Ca3MoO6 (space group R-3), electrons | HSE06 + SOC | Seebeck coefficient at 900 K and a carrier concentration of 1e+18 cm⁻³ -795 μV K⁻¹ | Seebeck coefficient at 900 K and a carrier concentration of 1e+19 cm⁻³ -597 μV K⁻¹ | Seebeck coefficient at 900 K and a carrier concentration of 1e+20 cm⁻³ -398 μV K⁻¹ | Seebeck coefficient at 900 K and a carrier concentration of 1e+21 cm⁻³ -202 μV K⁻¹
CsPdCl3 (space group Ibam) | r2SCAN+rVV10 | Cl a-axis RMS displacement at 298 K 0.131 Å | rms displacement u_rms of Cl along [010] at T = 298 K 0.146 Å | rms displacement of Cl along c at 298 K 0.295 Å
wurtz-stannite Li₂CdGeO₄, mobile holes (h⁺) | HSE06 + SOC | Seebeck coefficient at 600 K and a carrier concentration of 1e+18 cm⁻³ 820 μV K⁻¹ | Seebeck coefficient at 600 K and a carrier concentration of 1e+19 cm⁻³ 622 μV K⁻¹ | Seebeck coefficient at 600 K and a carrier concentration of 1e+20 cm⁻³ 424 μV K⁻¹ | Seebeck coefficient at 600 K and a carrier concentration of 1e+21 cm⁻³ 230 μV K⁻¹
BaCaZnBi₂ (space group Cmc2₁), evaluated at temperature T = 600 K | r2SCAN+rVV10 | intragranular κ_lat along the a axis (grain size 100 nm) 0.85 W/(m K) | lattice thermal conductivity along the b axis within a single 100 nm grain 0.66 W/(m K) | lattice contribution to the thermal conductivity along c within one grain of size 100 nm 0.51 W/(m K)
Al6Ge5 (space group R-3c) | HSE06 + SOC | σaa/τ at zero doping and T = 600 K 0.0079 ×10¹⁸ per Ω m s | σaa/τ at zero doping and T = 900 K 0.18 ×10¹⁸ per Ω m s | undoped electrical conductivity over relaxation time along the c axis at 600 K 0.0038 ×10¹⁸ per Ω m s | undoped electrical conductivity over relaxation time along the c axis at 900 K 0.10 ×10¹⁸ per Ω m s
Sr₂NH (space group R3̄m), CB electrons | r2SCAN + SOC | Seebeck coefficient at 600 K and a carrier concentration of 1e+18 cm⁻³ -649 μV K⁻¹ | Seebeck coefficient at 600 K and a carrier concentration of 1e+19 cm⁻³ -451 μV K⁻¹ | Seebeck coefficient at 600 K and a carrier concentration of 1e+20 cm⁻³ -258 μV K⁻¹ | Seebeck coefficient at 600 K and a carrier concentration of 1e+21 cm⁻³ -105 μV K⁻¹
Li₉NS₃ (space group Pm3̄m) | DFT (r2SCAN) | ΔE_hull 6 meV per atom | cohesive energy 3.32 eV per atom | mass density 1.74 g/cm^3
TiCoBi (space group F4̄3m) | DFT (r2SCAN) | one-dimensional rms displacement of Ti atoms at 298 K 0.074 Å | one-dimensional rms displacement of Co atoms at 298 K 0.071 Å | one-dimensional rms displacement of Bi atoms at 298 K 0.068 Å
Bi₃InSn₂Se₈ (space group C2/m) | r2SCAN + SOC (remark: The undoped crystal's own electrons and holes change the coefficient by 10 μV/K or more up to 10²⁰ per cm³ at 300 K, up to 10²⁰ at 600 K and up to 10²¹ at 900 K, and the second set's often at heavier doping and lower temperature too. Those values, of which some even have their sign reversed, hang on the gap, and on giving electrons and holes the same relaxation time. r2SCAN usually makes a gap too narrow. HSE06 gives these bands a gap of 0.08 eV) | ni at 300 K 7.4e+18 cm^-3 | ni at 600 K 2.8e+19 cm^-3 | ni at 900 K 5.7e+19 cm^-3
InSe₂ (space group C2/m) | HSE06 + SOC | S (undoped, 600 K) -312 μV K⁻¹ | S (undoped, 900 K) -197 μV K⁻¹
enargite-type Cu₃PSe₄, CB electrons | HSE06 + SOC | Seebeck coefficient at 900 K and a carrier concentration of 1e+18 cm⁻³ -626 μV K⁻¹ | Seebeck coefficient at 900 K and a carrier concentration of 1e+19 cm⁻³ -451 μV K⁻¹ | Seebeck coefficient at 900 K and a carrier concentration of 1e+20 cm⁻³ -265 μV K⁻¹ | Seebeck coefficient at 900 K and a carrier concentration of 1e+21 cm⁻³ -115 μV K⁻¹
Sn₂Ta₂O₇ (space group Fd3̄m) | r2SCAN + SOC (remark: The undoped crystal's own electrons and holes change the coefficient by 10 μV/K or more up to 10¹⁸ per cm³ at 900 K, and the second set's often at heavier doping and lower temperature too. Those values hang on the gap, and on giving electrons and holes the same relaxation time. r2SCAN usually makes a gap too narrow. HSE06 gives these bands a gap of 2.27 eV; The holes are so heavy that they may hop rather than move in bands, which the calculation assumes) | electrical conductivity per relaxation time σ/τ of the undoped material at 900 K 0.00088 ×10¹⁸ per Ω m s
CaSnTeO₆ (space group P312) | DFT (r2SCAN) (remark: signs depend on the cell's orientation) | r22^ion 0.07 pm/V | r41^ion -0.04 pm/V
WTe₂ (space group R3m) | r2SCAN+rVV10 and r2SCAN | piezoelectric stress coefficient e33 maximized over crystal orientation 0.43 C/m² | largest longitudinal piezoelectric charge coefficient 3.8 pC/N | largest piezoelectric shear constant d 7.7 pC/N | absolute value of the hydrostatic piezoelectric charge coefficient 2.3 pC/N | largest longitudinal piezoelectric voltage constant 38.5 mV m/N | maximum piezoelectric coupling k² for the thickness mode 0.8 %
BaAgAuSnSe₄ (space group C2), evaluated at temperature T = 300 K | r2SCAN+rVV10 | lattice contribution to the thermal conductivity 0.66 W/(m K) | isotopically pure lattice thermal conductivity 0.66 W/(m K) | lattice thermal conductivity at a grain size of 100 nm 0.52 W/(m K) | lattice component of thermal diffusivity 0.47 mm²/s | constant-volume volumetric heat capacity ρc_v 1.41 MJ/(m³ K) | specific-heat-weighted anharmonic phonon linewidth in percent of frequency 4.7
Sr3C3Te (space group P-6m2) | DFT (r2SCAN) (remark: without LO-TO splitting) | maximum zone-center phonon frequency (no LO-TO splitting) 1680 cm^-1
Y₃ONSe₂ (space group C2/m) | DFT (r2SCAN) (remark: without LO-TO splitting) | maximum zone-center phonon frequency (no LO-TO splitting) 613 cm^-1
BaCO₃ (space group R3m) | DFT (r2SCAN) | percent change in lattice parameter a per 1% change in volume 0.00 | percentage change in lattice constant c for a volume change of 1% 1.00
knebelite (MnFeSiO₄) | r2SCAN+U | Si a-axis RMS displacement at 298 K 0.070 Å | rms displacement u_rms of Si along [010] at T = 298 K 0.070 Å | rms displacement of Si along c at 298 K 0.059 Å | O a-axis RMS displacement at 298 K 0.087 Å | rms displacement u_rms of O along [010] at T = 298 K 0.086 Å | rms displacement of O along c at 298 K 0.076 Å
CaMnFeF₆ (space group P4₂nm), evaluated at temperature T = 300 K | r2SCAN+U | frequency below which phonons contribute 50% of κL 68 cm^-1 | frequency below which phonons contribute 90% of κL 198 cm^-1
Li₂ZnGeS₄ (space group Pc) | DFT (r2SCAN) (remark: signs depend on the cell's orientation) | piezoelectric polarisation per unit strain, e31 -0.02 C/m² | piezoelectric polarisation per unit strain, e32 0.03 C/m² | piezoelectric polarisation per unit strain, e33 0.01 C/m² | piezoelectric polarisation per unit strain, e35 0.09 C/m²
TlYSe2 (space group R-3m), at 300 K | r2SCAN+rVV10 | cubic-to-harmonic force ratio in percent at classical thermal displacements 21 | four-phonon percentage of the total scattering rate of heat-carrying phonons 19 | coherence contribution to lattice thermal conductivity in percent 4
VP₂O₇ (space group Fdd2) | r2SCAN+U and HSE06 (remark: signs depend on the cell's orientation) | piezoelectric strain tensor component d15 0.2 pC/N | piezoelectric strain tensor component d24 -5.7 pC/N | piezoelectric strain tensor component d31 1.7 pC/N | piezoelectric strain tensor component d32 -1.1 pC/N | piezoelectric strain tensor component d33 -8.3 pC/N
EuMgPd (space group Pnma) | DFT (PBEsol) | Drude plasma energy ħω_p in the majority-spin channel 2.0 eV | majority-spin density of states at the Fermi level 0.49 per eV per atom | electron-phonon coupling strength in the majority-spin channel 0.14 | spin-resolved λtr for the majority channel 0.15 | ωp for minority-spin electrons 2.7 eV | Fermi-level DOS of minority-spin electrons 0.19 per eV per atom
Rb₂Zr₃OF₁₂ (space group R3̄m) | DFT (r2SCAN) | one-dimensional rms displacement of Rb atoms at 0 K 0.053 Å | one-dimensional rms displacement of Zr atoms at 0 K 0.033 Å | one-dimensional rms displacement of O atoms at 0 K 0.053 Å | one-dimensional rms displacement of F atoms at 0 K 0.062 Å
HfZrO4 (space group P-1), holes | PBEsol on HSE06 bands | multivalley density of states effective mass (300 K) 3.6 m_0 | effective DOS N_eff (T = 300 K) 17 ×10¹⁹ per cm³ | modeled Seebeck coefficient at a carrier concentration of 1 × 10¹⁸ cm⁻³ and 300 K 610 μV K⁻¹ | modeled maximum power factor at 300 K 4.1 μW/(cm K²) | electronic part of the relative permittivity (εel) 4.40 | low-frequency dielectric constant ε(0) 19.7
PuB6 (space group Pm-3m) | DFT (r2SCAN) | zero-point volume expansion 1.03 % of volume | equilibrium volume at 300 K 10.07 A^3/atom | ρ(300 K) 7.28 g/cm^3 | static bulk modulus B0 170 GPa | bulk modulus B at 0 K 165 GPa | bulk modulus B at 300 K 164 GPa [measured: volume 10.14 Å³/atom (diffraction), density 7.249 g/cm³ (cubic)]
CsFe(SO4)2 (space group P-3), at 300 K | r2SCAN+U | median mean free path of heat-carrying phonons 5.7 nm | median group velocity vg of the heat carriers 2.4 km/s | median τ of heat-carrying phonons 3.0 ps
Ho₂Cu₂In (space group P4/mbm) | DFT (r2SCAN) | elastic compliance sum S11 + S12 at 0 K 9.36 1/TPa | compliance coefficient S13 (0 K) -5.57 1/TPa | compliance coefficient S33 (0 K) 16.2 1/TPa
SiS₂ (space group P2₁/c), evaluated at temperature T = 300 K | r2SCAN+rVV10 | lattice contribution to the thermal conductivity 4.7 W/(m K) | isotopically pure lattice thermal conductivity 4.8 W/(m K) | lattice thermal conductivity at a grain size of 100 nm 3.6 W/(m K) | lattice component of thermal diffusivity 3.2 mm²/s | constant-volume volumetric heat capacity ρc_v 1.47 MJ/(m³ K) | specific-heat-weighted anharmonic phonon linewidth in percent of frequency 0.79
SiTe (space group Cmc2₁) | DFT (r2SCAN) (remark: signs depend on the cell's orientation) | d33 coefficient for second-harmonic generation -555 pm/V | d32 coefficient for second-harmonic generation -93.5 pm/V | d31 coefficient for second-harmonic generation -50.8 pm/V
Y₂HfN₃ (space group Immm) | PBEsol + SOC | intrinsic resistivity at 300 K 15.0 micro-ohm cm